Crystal & Symmetry & System & Method & Remark & Result & experiment \\
\hline
Y₂LiNaO₄ & P2₁ & Li_Na⁰, 32-atom simulation cell & PBE0@PBE & - & computed widest gap near the Fermi level 6.731 eV; computed gap between filled and empty levels 6.731 eV & - \\
YbNaS₂ & R-3m & Xeᵢ⁰, 28-atom simulation cell & HSE03 & 4f levels left out & computed widest gap near the Fermi level 2.761 eV; computed gap between filled and empty levels 2.761 eV & undoped YbNaS2 (R-3m): band gap 2.7 eV (optical absorption) \\
PbCdS2 & Pmn21 & Bi substituting for Pb, 25% Bi & DFT (PBEsol) & - & computed widest gap near the Fermi level 0.684 eV; computed gap between filled and empty levels 0.000 eV & - \\
TiO₂ & Fd-3m & - & r2SCAN meta-GGA & - & computed widest gap near the Fermi level 3.761 eV; computed gap between filled and empty levels 3.761 eV & TiO2 (anatase, I41/amd): band gap 3.2 eV (bulk) \\
GeSi₂N₄ & Imma & - & HSE06 hybrid DFT & - & computed widest gap near the Fermi level 3.257 eV; computed gap between filled and empty levels 3.257 eV & - \\
HfZr2GeO8 & Pm & Nb substituting for Zr (site 1 of 2), 1 in 4 & PBEsol0 & - & computed widest gap near the Fermi level 4.036 eV; computed gap between filled and empty levels 2.093 eV; net spin moment of the cell 1 μB; largest spin moment on one atom 0.379 μB & - \\
Sb₂SeTe₂ & - & Br_Se in a sheet, 25% Br-doped, at an in-plane biaxial strain of +0.75% & DFT (PBE) & doubtful: the moment doesn't fit the electron count, so bands are partly filled on this k-mesh & computed widest gap near the Fermi level 0.806 eV; computed gap between filled and empty levels 0.000 eV & - \\
matlockite (PbFCl) & P4/nmm & Pbᵢ⁰, 24-atom simulation cell & HSE06@PBE & - & computed widest gap near the Fermi level 1.267 eV & undoped PbFCl (P4/nmm): band gap 5.2 eV (single crystal, reflection spectroscopy) \\
GeSi₄C₅ & Cm & - & HSE06@PBE & - & computed widest gap near the Fermi level 2.312 eV; computed gap between filled and empty levels 2.312 eV & - \\
InSb₃S₆ & Cm & V_S⁰ (site 2 of 6), 30-atom simulation cell & HSE06@PBE & doubtful: the step to a band edge, which was taken from another method's bands, may not hold here & computed widest gap near the Fermi level 0.233 eV; computed gap between filled and empty levels 0.233 eV & - \\
zincblende SnC & F-43m & - & DFT (PBE) & - & computed widest gap near the Fermi level 0.642 eV; computed gap between filled and empty levels 0.642 eV & - \\
Th₂SiGeO₈ & I-4m2 & In_Ge, substitution level 1/4 & HSE06+D3(BJ) & - & computed widest gap near the Fermi level 5.736 eV; computed gap between filled and empty levels 0.000 eV; net spin moment of the cell 1 μB; largest spin moment on one atom 0.062 μB & - \\